Calculated properties

Within r²SCAN+U+rVV10, KCoRhCl6 in C2, monoclinic is found to have a hole effective density of states (Nv) at 300 K of 2e+20 cm^-3, a valence-band separation E_v1 − E_v2 within the VBM spin channel of 0.03 eV and a separation of the valence-band edges of the two spin channels of 0.04 eV.
Within r²SCAN, YMg2Pd9 in P4/mmm, tetragonal is found to have a λ at the reflectance dip of 670 nm and a reflectivity at the dip wavelength of 50 %.
Within r²SCAN, RaAl2O(BO3)2 in R32, rhombohedral is found to have a V_zz(Ra) of 3.18 ×10²¹ V/m², a Ra-site field-gradient asymmetry parameter of 0.00, a V_zz(Al) of -2.77 ×10²¹ V/m², an Al-site field-gradient asymmetry parameter of 0.00, an absolute value of the nuclear quadrupole coupling constant of aluminum of 9.81 MHz and a highest Al NQR frequency of 2.94 MHz.
Within r²SCAN+rVV10 shifted to the HSE06 gap, Tl3Bi2ScTe6 in C2/m, monoclinic is found to have a refractive index n for 589 nm light polarised at 31° to the c axis of 6.10, a refractive index n along [010] at λ = 589 nm of 6.93 and an index of refraction at 13° to the a-axis for a wavelength of 589 nm of 6.98.
HgGeSe in Pmn21, orthorhombic was studied in r²SCAN+rVV10, where its avg. Bader charge (Hg) equals 0.00 e, its avg. Bader charge (Ge) equals 0.66 e and its avg. Bader charge (Se) equals -0.66 e.
C19H14Cl2O3 in P21 was studied in r²SCAN+rVV10, where its avg. Bader charge (C) equals 0.15 e, its avg. Bader charge (H) equals 0.08 e, its avg. Bader charge (O) equals -1.19 e and its avg. Bader charge (Cl) equals -0.23 e.
In the lab, PbZr0.5Ti0.5O3 (alloy, P4mm) shows a refractive index of 2.54 (film, ellipsometry at 633 nm). Within r²SCAN shifted to the HSE06 gap, Pb2ZrTiO6 (PZT 50/50) in Pm, monoclinic is found to have an index of refraction at 44° to the a-axis for a wavelength of 589 nm of 2.41, a refractive index n along [010] at λ = 589 nm of 2.45 and a refractive index n for 589 nm light polarised at 44° to the c axis of 2.47.
Within r²SCAN, Pd2InBi in P4/mmm, tetragonal is found to have a total DOS at the Fermi energy calculated with SOC of 0.39 per eV per atom.
NiPd4Ag in P4/mmm, tetragonal was studied in r²SCAN, where its Ni atomic magnetic moment μ(Ni) equals 1.11 μ_B.
C16H24AgKN4O12 in I4/m, tetragonal was studied in r²SCAN+SOC, where its valence-band spin splitting Δ_v equals 0.00 meV, its valence-band spin-splitting coefficient α equals 0.00 eV Å, its conduction-electron spin splitting equals 0.00 meV and its conduction-band spin-splitting constant α equals 0.00 eV Å.
AgTaS2 in P63/mmc, hexagonal was studied in r²SCAN, where its CIELAB lightness equals 69, its a* equals -8, its b* value equals 20 and its colour coordinate C* (CIELAB) equals 21.
Th2CoSi2 in C2/m, monoclinic was studied in r²SCAN, where its bare plasma frequency ω_pl equals 1.74 eV, its rms electron group velocity at E_F equals 1.78 ×10⁵ m/s, its λ × ρ_0 equals 32.2 ×10⁻¹⁶ Ω m², its min. plasma freq. equals 1.53 eV, its highest plasma frequency ω_p in any direction equals 1.94 eV and its ρ_0λ along the best axis equals 26.0 ×10⁻¹⁶ Ω m².
Within r²SCAN+rVV10, KUH2Br8 in P-1, triclinic is found to have a V_zz(K) of -1.15 ×10²¹ V/m², a K-site field-gradient asymmetry parameter of 0.67, an absolute value of the nuclear quadrupole coupling constant of potassium of 1.67 MHz, a highest K NQR frequency of 0.895 MHz, a V_zz(H) of 1.66 ×10²¹ V/m² and a H-site field-gradient asymmetry parameter of 0.02.
Within r²SCAN, SrCoN3 in C2/m, monoclinic (remark: With all its spins parallel, the crystal lies 80 meV per spin above this order in r2SCAN, which is far less than in the model. So its spins don't follow the model, and none of these values can be relied on) is found to have a mean-field ordering temperature of 952 K, a Curie-Weiss temperature θ_CW of -1000 K, an energy width of the spin-wave spectrum of 281 meV, a fastest spin-wave speed of 120 km/s and a magnon velocity (minimum) of 9.1 km/s.
Within r²SCAN, Mn3Rh4Ga in I4/mmm is found to have a bare plasma frequency ω_pl of 3.39 eV, an rms electron group velocity at E_F of 3.08 ×10⁵ m/s, a λ × ρ_0 of 14.7 ×10⁻¹⁶ Ω m², a min. plasma freq. of 3.21 eV, a highest plasma frequency ω_p in any direction of 3.48 eV and a ρ_0λ along the best axis of 13.9 ×10⁻¹⁶ Ω m².
C12H9Br3N2Zn in P-1 was studied in r²SCAN+rVV10, where its number of electrons in occupied 2p states per C atom equals 2.7, its occupied C 2p band center relative to the valence band maximum equals -4.99 eV, its number of electrons in occupied 4p states per Br atom equals 5.4 and its occupied Br 4p band center relative to the valence band maximum equals -1.33 eV.
Within r²SCAN, LaMgNi2 in P63/mmc, hexagonal is found to have a volume of 20 Å3/atom.
Within r²SCAN, CuAg7 in P4/mmm, tetragonal is found to have an elastic constant C11 of 158 GPa, an elastic constant C12 of 71.5 GPa, an elastic constant C13 of 98.1 GPa, an elastic constant C33 of 125 GPa, an elastic constant C44 of 46.5 GPa and an elastic constant C66 of 19.1 GPa.
Within r²SCAN+rVV10, Tl2Ba2S3 in C2/m is found to have a hole effective mass at 11° from the a* axis of 0.36 m_e, a m_h* (∥ b) of 0.53 m_e and a hole band mass in a direction inclined at 11° to [001] of 2.1 m_e.
Within r²SCAN, LaNiRhSb2 in P4/nmm, tetragonal is found to have a formation energy of -0.8 eV/atom.
(H3O)2H2P2O6 in Pccn, orthorhombic was studied in r²SCAN+rVV10, where its V_zz(P) equals 2.65 ×10²¹ V/m² and its P-site field-gradient asymmetry parameter equals 0.16.
Within r²SCAN, SrNi2Cu3 in Cmcm, orthorhombic is found to have a reflectance (λ = 450 nm) of 54 %, a reflectance (λ = 550 nm) of 54 %, a reflectance (λ = 633 nm) of 56 % and a reflectance (λ = 650 nm) of 57 %.
Within r²SCAN+rVV10, monoclinic thallium gallium diselenide in C2/c, monoclinic is found to have a valence-band separation E_v1 − E_v2 of 0.49 eV.
Within r²SCAN, Li5Pd6Sn in Cmmm, orthorhombic is found to have a CIELAB lightness of 83, an a* of 0.00, a b* value of 5 and a colour coordinate C* (CIELAB) of 5.